Ca<sub>4</sub>Bi<sub>2</sub>O (I4/mmm, tetragonal) / r2SCAN+rVV10 / G<sub>VRH</sub>: 34.82 GPa / aggregate Young's modulus Y (VRH): 85.17 GPa / single-crystal elastic constant C11: 106.1 GPa / single-crystal elastic constant C12: 25.44 GPa / single-crystal elastic constant C13: 27.00 GPa
AgCl (P6<sub>3</sub>mc, hexagonal) / DFT (PBEsol) / unit cell dimension a: 4.199 angstrom / c: 6.686 angstrom / crystallographic density D<sub>x</sub>: 4.663 g/cc / average nearest-neighbor distance: 2.545 angstrom [experiment: AgCl (face centered cubic, Fm-3m): density 5.56 g/cm³]
AlB2N3 (P-6m2) / PBE+D3(BJ) / volume per atom: 10.7 A^3/atom
HfWSe<sub>5</sub> (I4mm, tetragonal) / PET-MAD-S 1.6 (machine-learned potential) / frequency of the lowest Γ-point optical mode (negative values denote imaginary frequencies): -44.91 1/cm
W<sub>3</sub>Mo<sub>5</sub>N<sub>8</sub> (P3m1, trigonal) / optB88-vdW (remark: doubtful: it includes the strain energy of another functional's geometry) / heat of formation: -0.60 eV per atom
InAlN<sub>2</sub> (P3m1, trigonal) / PET-OMat-S (machine-learned potential) / volume per atom: 13.2 A^3/atom
CuTaO3 (R-3c) / SevenNet-l3i5+D3(BJ) (machine-learned potential) / K<sub>0</sub>: 220 GPa
HfV<sub>3</sub>N<sub>4</sub> (Cmmm, orthorhombic), fixed HfTi<sub>3</sub>N<sub>4</sub> cell / DFT (r2SCAN) / DOS near E<sub>F</sub> (about ±0.2 eV): 0.621 states/eV per atom / spin polarization P close to the Fermi level: 64.54 % / largest atomic spin magnetic moment: 1.758 μ_B
cubic perovskite LaAlO<sub>3</sub> / hybrid DFT (HSE06) / calculated direct band gap: 5.026 eV [experiment: LaAlO3 (R-3c): band gap 5.6 eV (single crystal, optical measurement)]
AlNbO<sub>4</sub> (I-4m2, tetragonal) / DFT (r2SCAN) / volume per atom: 11.4 A^3/atom
Ca4Al6O13 (I-43m) / HSE06@PBE / calculated bandgap energy: 5.48 eV
ErCo2P (Pnma) / DFT (PBE) / volume per atom: 14.0 A^3/atom
W<sub>3</sub>VS<sub>8</sub> (P-6m2, hexagonal) / DFT (PBEsol) / magnetic moment per atom: 0.04 Bohr magnetons per atom
HfNiGe (P4/nmm) / MACE-MPA-0 (machine-learned potential) / volume per atom: 15.8 A^3/atom
Ni<sub>2</sub>Sn (P6<sub>3</sub>/mmc, hexagonal) / PET-OMat-S (machine-learned potential) / volume per atom: 14.0 A^3/atom
cubic Y<sub>2</sub>O<sub>3</sub> (Ia-3, cubic), under biaxial strain of +2.4% in the (001) plane / DFT (PBE) / calculated direct band gap: 4.017 eV [experiment: unstrained Y2O3 (cubic bixbyite, Ia-3): optical gap 5.71 eV (powder, diffuse reflectance)]